DFT results

According to PBE, SnCdSSe [Pmm2] has an energy of formation of -0.37 eV per atom.

At the revPBE+D3(BJ) level, ordered Ga₀.₅Al₀.₅N [P3m1] (uniaxial [0001] strain of +1%) shows an energy relative to the unstrained cell of 1.121 meV/atom and a uniaxial stress, positive in tension of 3.444 GPa.

According to rev-vdW-DF2, HfSSe [P-3m1] (at 2 GPa) (remark: doubtful: the gap is so narrow that the bands may be crossed or inverted) has a calculated smallest direct gap of 0.941 eV.

At the PBE level, ordered Sn₀.₂Si₀.₈ [Imma] (in the unit cell of GeSi₄) shows a mean distance to the nearest neighbour of 2.354 Å and a mean distance from the Sn site to its 4 nearest neighbours of 2.498 Å.

According to PET-OMat-S (machine-learned potential), LaRh₃ [R3̄m] (pressure: 6 GPa) has a volume of 17.7 Å³ per atom. Experimentally, LaRh3 (R-3m) at ambient pressure has a volume of 18.06 Å³/atom (diffraction).

According to LDA, zirconium [Fm3̄m] has a bulk modulus of 101 GPa. Experiment gives Zr (hcp, P63/mmc) a bulk modulus of 94.9 GPa.

At the PBE+D3(BJ) level, Mo₃ReS₅Se₃ [P3m1] (uniaxial [11̄00] strain of +2%) shows a mean transverse strain of -0.396 %.

At the PET-OMat-S (machine-learned potential) level, CoPt3Ge2Si2 [Pm] shows a volume of 15.2 Å³ per atom.

According to GLLB-SC, tetragonal barium titanate [P4mm] (uniaxial [100] strain of -0.5%) (remark: doubtful) has a hole mass (harmonic mean over directions) of 1.344 m_e.

According to PBE, Ga₃Al₄As₇ [R3m] (ordered R3m structure with 43% unlike-atom pairs) has a density of 4.225 g/cm³, a mean distance to the nearest neighbour of 2.483 Å, a lattice constant a of 4.059 Å and a lattice constant c of 69.53 Å.

According to MACE-MPA-0 (machine-learned potential), Cs4ZnPAs [R3m] has a volume of 44.9 Å³ per atom.

According to SevenNet-l3i5 (machine-learned potential), Sn₂Zn₅S₆Se [R3m] has an energy of formation of -0.61 eV per atom.